Computed values

Within r²SCAN, CaMg2Pd (Cmcm) is found to have a formation energy from the elements of -0.48 eV/atom. GaN4NaSn2 (I-42m) was studied in r²SCAN, where its formation energy from the elements equals -0.12 eV/atom. Fe3MnZr2 (P6_3/mmc) was studied in r²SCAN, where its formation energy from the elements equals -0.17 eV/atom. beta-Li3O4P (Pmn2_1) was studied in r²SCAN, where its formation energy from the elements equals -2.59 eV/atom. In the lab, it shows a formation enthalpy of -2096 kJ/mol (powder, 298.15 K, evaluated thermochemical data). V3C (Cmcm) was studied in r²SCAN, where its formation energy from the elements equals -0.40 eV/atom. Within r²SCAN, C2Ca2Ni (C2/c) is found to have a formation energy from the elements of -0.18 eV/atom. Within r²SCAN, Fe3Ga2Mn3 (Pmmm) is found to have a formation energy from the elements of -0.11 eV/atom. Within r²SCAN, CaMgSi (P4/nmm) is found to have a formation energy from the elements of -0.48 eV/atom. Within r2SCAN+rVV10, As4Cd2SiSn (I-4) is found to have a formation energy from the elements of -0.18 eV/atom. half-Heusler CuMgSb was studied in r2SCAN+rVV10, where its formation energy from the elements equals -0.33 eV/atom. zircon-type O4SiZr was studied in r²SCAN, where its formation energy from the elements equals -3.43 eV/atom. In experiments on it, the formation enthalpy is -2024 kJ/mol (298 K, NIST-JANAF thermochemical tables). GaTi3N2 (P63/mmc) was studied in r²SCAN, where its formation energy from the elements equals -1.52 eV/atom. Within r²SCAN, HoCuAl (P-62m) is found to have a formation energy from the elements of -0.51 eV/atom. Within r²SCAN, AlO2Tl (Fd-3m) is found to have a formation energy from the elements of -2.27 eV/atom. FeSb2Y6 (P-62m) was studied in r²SCAN, where its formation energy from the elements equals -0.64 eV/atom. Ca6H26Mg7 (C2/m) was studied in r²SCAN, where its formation energy from the elements equals -0.43 eV/atom.